{"compound": "Ba2Pt4Ga3Sn", "space_group": "P-4m2", "system": "neutral antisite tin on the platinum sublattice (site 2 of 3), 30-site supercell", "method": "DFT-PBEsol", "electronic DOS in a window of about ±0.4 eV centered on the Fermi energy [states/eV per atom]": 0.493}
{"compound": "Ti3GaC", "space_group": "P4/mbm", "system": "(101) surface, 11.8 Å film", "method": "hybrid DFT (HSE06)", "electronic DOS in a window of about ±0.2 eV centered on the Fermi energy [states/eV per atom]": 0.464}
{"compound": "Zn3S2Te", "space_group": "Imm2", "system": "(010) surface plane, film 11.9 angstroms in thickness", "method": "hybrid DFT (HSE06)", "ionization energy [eV]": 5.58}
{"compound": "Ta2MoGa", "space_group": "P4/mmm", "system": "substitutional aluminum impurity at the gallium site, sublattice concentration 1/8", "method": "PBEsol+DMFT", "largest screened d-shell local moment in the paramagnetic phase [μ_B]": 0.054, "largest instantaneous d-electron local moment [μ_B]": 1.666}
{"compound": "Ba2N (dibarium nitride)", "space_group": "R-3m", "method": "DFT (LDA)", "remark": "doubtful: it includes the strain energy of another functional's geometry", "E_form [eV atom⁻¹]": -0.68}
{"compound": "HfNb5Mn4Ru2", "space_group": "I4mm", "system": "dopants far apart", "method": "DFT (r2SCAN)", "closest separation of the Hf atom pair [Å]": 5.351}
{"compound": "Sc6IrAs2", "space_group": "P-62m", "system": "(10-10) surface plane, film 6.3 angstroms in thickness", "method": "BEEF-vdW", "workfunction [eV]": 3.36}
{"compound": "In4Ga2PAs5", "space_group": "Pm", "method": "SG4", "E_form [eV atom⁻¹]": -0.17}
{"compound": "Zr2WVC4", "space_group": "R3m", "method": "PET-OMAD-S (machine-learned potential)", "Voigt–Reuss–Hill shear modulus [GPa]": 172.8, "VRH-averaged elastic modulus E [GPa]": 427.2, "elastic constant C11 [GPa]": 489.9, "elastic constant C12 [GPa]": 147.9, "elastic constant C13 [GPa]": 174.9, "elastic constant C33 [GPa]": 451.7}
{"compound": "La2Sc3", "space_group": "R-3m", "system": "(11-20) surface plane, film 5.1 angstroms in thickness", "method": "DFT-PBEsol", "electronic DOS in a window of about ±0.2 eV centered on the Fermi energy [states/eV per atom]": 1.830}
{"compound": "A15 trichromium silicide", "system": "substitutional iridium impurity at the chromium site, sublattice concentration 1/24", "method": "SevenNet-l3i5 (machine-learned potential)", "substitutional energy [eV]": 0.09}
{"compound": "A15 elemental chromium", "system": "substitutional zirconium (12-fold site), sublattice concentration 1/32", "method": "DFT-PBEsol", "electronic DOS in a window of about ±0.4 eV centered on the Fermi energy [states/eV per atom]": 0.898}
{"compound": "Ni3Fe", "space_group": "R-3m", "system": "(11-20) surface, 6.2 Å film", "method": "EAM (force field)", "surface energy γ [J/m^2]": 1.97}
{"compound": "Sc2I3", "space_group": "C2/m", "system": "substitutional titanium impurity at the scandium site (4-fold site), 25% Ti doping", "method": "r2SCAN+rVV10", "theoretical electronic gap between occupied and empty levels [eV]": 0.145}
{"compound": "NiAuAgIn2", "space_group": "P3m1", "method": "MACE-MPA-0 (machine-learned potential)", "Voigt–Reuss–Hill shear modulus [GPa]": 20.34, "VRH-averaged elastic modulus E [GPa]": 56.03, "elastic constant C11 [GPa]": 105.1, "elastic constant C12 [GPa]": 71.96, "elastic constant C13 [GPa]": 49.30, "elastic constant C33 [GPa]": 132.9}
{"compound": "Sr2ZnIn2", "space_group": "C2/m", "system": "neutral vacancy on the indium sublattice (next to 2 Zn), 30-site supercell", "method": "DFT-PBEsol", "electronic DOS in a window of about ±0.4 eV centered on the Fermi energy [states/eV per atom]": 0.680}
{"compound": "Co2NiB", "space_group": "C2", "system": "substitutional palladium impurity at the nickel site, sublattice concentration 1/8", "method": "HISS", "remark": "doubtful: the run may have ended in a false, metastable or unconverged electronic or spin state", "electronic DOS in a window of about ±0.4 eV centered on the Fermi energy [states/eV per atom]": 0.171, "degree of spin polarisation around EF [%]": 13.11, "total magnetic moment per cell [μ_B]": 31.49, "largest single-site spin moment (m_max) [μ_B]": 2.205}
{"compound": "Ca4Bi6O13", "space_group": "Pm", "system": "Ba substituting for Ca, 1 in 8", "method": "GW (G₀W₀@r2SCAN)", "theoretical largest energy gap near the Fermi level [eV]": 3.224, "theoretical electronic gap between occupied and empty levels [eV]": 3.224, "experimental value": "undoped Ca4Bi6O13 (Amm2): band gap 2.82 eV (powder, diffuse reflectance)"}
{"compound": "BaYCuSe3", "space_group": "P21/m", "system": "(010) surface plane, film 6.1 angstroms in thickness", "method": "DFT-PBEsol", "theoretical E_gap [eV]": 0.92}
{"compound": "Ta2PdS6", "space_group": "C2/m", "method": "optB88-vdW", "electronic DOS in a window of about ±0.4 eV centered on the Fermi energy [states/eV per atom]": 0.121}
{"compound": "Sc5CoAg4", "space_group": "P4/mmm", "system": "(110) surface plane, film 6.9 angstroms in thickness", "method": "BEEF-vdW", "remark": "doubtful", "degree of spin polarisation around EF [%]": 8.08}
{"compound": "ScPdIn2", "space_group": "Cmcm", "system": "(001) surface plane, film 14.5 angstroms in thickness", "method": "DFT (r2SCAN)", "electronic DOS in a window of about ±0.2 eV centered on the Fermi energy [states/eV per atom]": 0.439}
{"compound": "Ag2La4HgSn", "space_group": "Pmmm", "system": "substitutional cadmium impurity at the silver site (site 2 of 2), 12.5% Cd doping", "method": "AM05", "electronic DOS in a window of about ±0.4 eV centered on the Fermi energy [states/eV per atom]": 0.932}
{"compound": "Mg5MnS6", "space_group": "C2/m", "system": "substitutional selenium impurity at the sulfur site (site 1 of 2), 16.7% Se doping", "method": "DFT (r2SCAN)", "total magnetic moment per cell [μ_B]": 5, "largest single-site spin moment (m_max) [μ_B]": 4.493}